DFT results

wulfenite (PbMoO4) (space group I41/a); r²SCAN0; modulus of elasticity in shear (isotropic) 26.0 GPa; Young's modulus of a randomly oriented polycrystal 70.2 GPa; Poisson's ratio (polycrystalline average) 0.350; elastic stiffness coefficient c11 115 GPa; elastic stiffness coefficient c12 74.7 GPa; elastic stiffness coefficient c13 56.5 GPa; vs lab value: shear modulus 24 GPa, Young's modulus 66 GPa, Poisson's ratio 0.348 (298 K, Hill average from single-crystal elastic constants, ultrasonic pulse), C11 108 GPa (single crystal, 293 K), C12 68.3 GPa (single crystal), C13 52.8 GPa (experiment of Coquin 1971)
α-tin(II) selenide; PBE+D3; modulus of elasticity in shear (isotropic) 22.2 GPa; Young's modulus of a randomly oriented polycrystal 55.0 GPa; Poisson's ratio (polycrystalline average) 0.237; elastic stiffness coefficient c11 72.2 GPa; elastic stiffness coefficient c12 12.6 GPa; elastic stiffness coefficient c13 16.2 GPa; vs lab value: shear modulus 9.7 GPa (ultrasonic pulse echo), Young's modulus 26.4 GPa (ultrasonic pulse echo), Poisson's ratio 0.22 (α)